Computed values

With r2SCAN+rVV10, we obtain for RuB2-type osmium diboride a V/N of 9 Å³ per atom. Experiment gives OsB2 (Pmmn) a volume of 9.18 Å³/atom (diffraction). With r2SCAN+rVV10, we obtain for LiRhAl2 (Fm-3m) a V/N of 13 Å³ per atom. In experiments on it, the volume is 13.35 Å³/atom (diffraction). Calculations on ZrIn3 intermetallic (No. 139) with r2SCAN+rVV10 yield a V/N of 22 Å³ per atom. Calculations on beta-Ga2O3 (C2/m) with r2SCAN yield a V/N of 10 Å³ per atom. Experiment gives it a volume of 10.44 Å³/atom (273 K, diffraction). Calculations on YCu26 intermetallic (No. 225) with PBEsol yield a V/N of 12 Å³ per atom. With r2SCAN, we obtain for M'-type yttrium tantalate a V/N of 12 Å³ per atom. Experiment gives it a volume of 12.25 Å³/atom (diffraction). Calculations on YMg2Ga2 (P4/mmm) with r2SCAN yield a V/N of 21 Å³ per atom. With r2SCAN+rVV10, we obtain for titanium tin carbide (Ti3SnC) (No. 221) (without spin polarization) a V/N of 15 Å³ per atom.